First-principles data

compound	symmetry	case	functional	remark	result	experimental value
CN2Ti3 (1 0 0) surface	#12	9.0 Å thick layer	PET-OMat-S (machine-learned potential)	-	surface energy 3.15 J/m²	-
SrCuO2	Cmcm	(001) surface, 4.0 Å film	DFT-PBE	-	surface energy 0.77 J/m²	-
InN3Sc2	#12	-	DFT-PBEsol	-	calculated widest gap near the Fermi level 1.022 eV; calculated gap between filled and empty levels 1.022 eV	-
corundum-type In2O3 (0001) surface	-	9.8 Å thick layer	PBE+D3(BJ)	-	ionization potential 6.53 eV	In2O3 (Ia-3): ionisation energy = 8.15 eV
ordered W0.2Mo0.8	#69	-	DFT (LDA)	-	density of states within about 0.2 eV of the Fermi level 0.598 states/eV per atom	-
CaNa5P3Sr	#119	-	rSCAN	-	calculated smallest direct gap 1.238 eV	-
Hg2SeTe	R3m	-	PET-MAD-S 1.6 (machine-learned potential)	-	volume 32.7 Å³ per atom	-
GeMoSi	#107	-	MACE-MPA-0 (machine-learned potential)	-	volume 14.5 Å³ per atom	-
Nb3V2N5	Amm2	(010) surface, 7.1 Å film	PET-OMAD-S (machine-learned potential)	-	surface energy 3.02 J/m²	-
AsIn3Sb2	#8	neutral As on the Sb site, referenced to the elemental phases, 30 atoms per supercell, biaxial ε∥ = +2.25% in (001)	PET-MAD-S 1.6 (machine-learned potential)	-	defect formation energy -0.14 eV	-
CoGeNiSi	#11	-	DFT-PBEsol	-	lowest optical phonon at the zone centre (negative if imaginary) 123.9 cm⁻¹	-
pyrite CoS2 (0 0 1) surface	-	5.4 Å thick layer	DFT-PBEsol	-	surface energy 0.64 J/m²	-
Lu2OS5Y2	#5	-	MACE-MPA-0 (machine-learned potential)	-	transverse speed of sound in a polycrystal 2.266 km/s; elastic Debye temperature 268.3 K	-
Mo3S5Se3W	#6	neutral Se vacancy (next to 2 Mo and 1 W), 24 atoms per supercell, pure elements as reference	SevenNet-0 (machine-learned potential)	doubtful: it includes the strain energy of another functional's geometry	defect formation energy 2.22 eV	-
α-Ti	P63/mmc	(0001) surface, 6.8 Å film	DFT (LDA)	-	work function 4.73 eV	work function = 4.45 eV ((0001) face)
GaAl3N4	Pm	C substituting for N (site 1 of 4), 1 in 16	DFT-PBE	-	substitution energy 4.38 eV	-
C3NbTaV	#156	neutral vanadium vacancy, 24 atoms per supercell	DFT (LDA)	-	density of states within about 0.4 eV of the Fermi level 0.325 states/eV per atom	-
HfTiO4	I41/amd	-	DFT-PBEsol	-	mean electronic relative permittivity 5.019	-
TaVO5	P21/m	(010) surface, 7.4 Å film	LDA+U	-	electron affinity 4.99 eV	-
Hf3N6Ti2Zr	#12	-	DFT-r2SCAN	-	density of states within about 0.4 eV of the Fermi level 0.378 states/eV per atom	-
CsAgF3	I4/mcm	neutral Cs vacancy, 30-atom cell, from the pure elements	DFT (LDA)	doubtful: it includes the strain energy of another functional's geometry	defect formation energy 5.77 eV	-
B1 InN (1 1 0) surface	-	11.5 Å thick layer	PET-MAD-S 1.6 (machine-learned potential)	-	surface energy 1.83 J/m²	-
Hf2NiRu (1 1 0) surface	#225	9.1 Å thick layer	DFT-PBE	-	surface energy 1.71 J/m²	-
O2Zr	#137	-	HSE06@PBE	-	calculated widest gap near the Fermi level 6.114 eV; calculated gap between filled and empty levels 6.114 eV	band gap = 5.8 eV (tetragonal)